crystal, symmetry, system, theory, remark, result, observed
Ag₂MgS₄Sn, "I222, no. 23", -, HSE06 hybrid DFT, -, atomic volume 24.3 Å³ per atom, -
Ca₂O₃Ta, "Immm, no. 71", at 8 GPa, revTPSS, -, density of electronic states g(E) within roughly 0.2 eV on either side of the Fermi level 0.367 states/eV per atom, -
In3Ga3Al4P6As4, Cm, -, DFT (PBEsol), -, "calculated direct gap Eg,dir 0.867 eV", -
VSn2PtSe8, P3m1, -0.8% uniaxial strain along [0001], HSE06 hybrid DFT, -, calculated bandgap energy 0.00 eV, -
Co₂IrMoO₈, "C2/m, no. 12", -, PBE+U, -, a-axis length 9.705 angstrom; lattice parameter b 8.696 angstrom; lattice parameter c 7.952 angstrom; lattice parameter β (conventional cell) 115.1 °, -
La₂O₄Pt, "I4/mmm, no. 139", -, HSE06 hybrid DFT, doubtful: it includes the strain energy of another functional's geometry, ΔHf -2.37 eV/atom, -
Co₅MgV₄, "P4/mmm, no. 123", -, DFT (PBEsol), -, electron spin polarization in an energy window around EF 47.30 %; magneto-crystalline anisotropy energy per atom (positive values indicate an easy axis) -0.001 meV per atom; magneto-crystalline anisotropy energy (MAE) per volume (positive values favour an easy axis) -0.012 MJ/m³; mL (most magnetic element) 0.028 Bohr magnetons, -
AlScTe₄Zn, "I4̄, no. 82", -, GAM, doubtful: it includes the strain energy of another functional's geometry, ΔHf -0.28 eV/atom, -
TaMoO5, Pmma, -, PET-MAD-S 1.6 (machine-learned potential), -, lowest optical phonon frequency at Γ (imaginary shown as negative) -158.1 cm-1, -
NbReS₆V, "Cm, no. 8", -, rev-vdW-DF2, -, ρ 5.468 g/cm3; mean nearest-neighbour distance 2.375 angstrom; a-axis length 16.61 angstrom; lattice parameter b 3.192 angstrom; lattice parameter c 6.266 angstrom; lattice parameter β (conventional cell) 107.3 °, -
PbGe2Si5, Pmm2, -, DFT (PBEsol), -, bulk modulus 73 GPa, -
Cu₆GeMg, "Cmmm, no. 65", Cmmm-ordered, HSE06 hybrid DFT, -, density of electronic states g(E) within roughly 0.4 eV on either side of the Fermi level 0.193 states/eV per atom, -
GaNi₃, "I4/mmm, no. 139", -, SCAN, -, density of electronic states g(E) within roughly 0.2 eV on either side of the Fermi level 1.311 states/eV per atom; average Fermi velocity 1.822 10⁵ m/s, -
L12 Au₃Cu, -, "(111) biaxial strain, ε = +1%", r2SCAN meta-GGA, -, atomic volume 16.3 Å³ per atom, unstrained Au3Cu (Pm-3m): volume = 15.58 Å³/atom (diffraction)
CaIrO3-type GeMgO₃, -, at 4 GPa, rigid-ion Morse (force field), -, atomic volume 9.2 Å³ per atom, "GeMgO3 (C2/c) at ambient pressure: volume = 10.88 Å³/atom (293 K, diffraction)"
Mo₃Ru, "P2₁/m, no. 11", at 3 GPa, r2SCAN meta-GGA, -, atomic volume 15.2 Å³ per atom, -